Simulation summary

| compound | symmetry | case | functional | result | measured |
|---|---|---|---|---|---|
| L12-ordered Fe₃Pt | - | - | BEEF-vdW | density of states within about 0.4 eV of the Fermi level 1.109 states/eV per atom; spin polarisation near the Fermi level -44.63 %; largest spin moment on one atom 2.639 μB | ordered moment = 2.7 μB (for Fe) |
| Sr₂TiMoO₆ | P4/mmm, tetragonal | - | OFR2 | density of states within about 0.4 eV of the Fermi level 0.283 states/eV per atom | - |
| TiPtNiZn | I4̄m2, tetragonal | Nb(Ti), 1 in 8 | DFT-HSE06 | density of states within about 0.4 eV of the Fermi level 0.459 states/eV per atom | - |
| Ag₅ZnP | P4/mmm, tetragonal | - | DFT (LDA) | density of states within about 0.4 eV of the Fermi level 0.328 states/eV per atom | - |
| Hf₅Te₈ | C2/m, monoclinic | V(Hf)⁰ (site 3 of 3), 26-atom cell | DFT-PBEsol | density of states within about 0.4 eV of the Fermi level 0.380 states/eV per atom | - |
| La₂AgAu₃Sn₄ | P4̄m2, tetragonal | V(La)⁰, 30-atom cell | DFT-r2SCAN | density of states within about 0.4 eV of the Fermi level 0.386 states/eV per atom | - |
| Ti₂GaC | R3m, rhombohedral | Al(Ga), 25% Al | DFT-r2SCAN | density of states within about 0.4 eV of the Fermi level 0.376 states/eV per atom | - |
| NbW₃S₂Se₆ | Imm2, orthorhombic | Se(S)⁰, 24-atom cell | rev-vdW-DF2 | density of states within about 0.4 eV of the Fermi level 0.338 states/eV per atom | - |
| TaNb₃W₂C₃ | P3m1, trigonal | - | DFT-r2SCAN | density of states within about 0.4 eV of the Fermi level 0.363 states/eV per atom | - |
| β-Ti3Au | Pm-3n | Co substituting for Au, 25% Co | DFT (LDA) | density of states within about 0.4 eV of the Fermi level 1.234 states/eV per atom | - |
| Ag₄Mn₃Te₈ | R3̄m, rhombohedral | - | DFT-r2SCAN | density of states within about 0.4 eV of the Fermi level 0.491 states/eV per atom; spin polarisation near the Fermi level 43.80 %; largest spin moment on one atom 4.069 μB | - |
| La₃Rh₉B₂Sb | P3̄m1, trigonal | - | DFT-PBEsol | density of states within about 0.4 eV of the Fermi level 0.681 states/eV per atom | - |
| La₂Rh₄GaSn₃ | C222, orthorhombic | - | DFT-HSE06 | density of states within about 0.4 eV of the Fermi level 0.540 states/eV per atom | - |
| Fe₉PtNi₂ | P4/mmm, tetragonal | - | DFT-PBEsol | density of states within about 0.4 eV of the Fermi level 1.028 states/eV per atom; spin polarisation near the Fermi level -45.82 %; largest spin moment on one atom 2.727 μB | - |
| CaIr2Sn2 | Cmme | Sr substituting for Ca, 1 in 6 | HSE03 | density of states within about 0.4 eV of the Fermi level 0.404 states/eV per atom | - |
| Sr₂Cu₄GaSn₃ | P4̄m2, tetragonal | - | DFT-r2SCAN | density of states within about 0.4 eV of the Fermi level 0.405 states/eV per atom | - |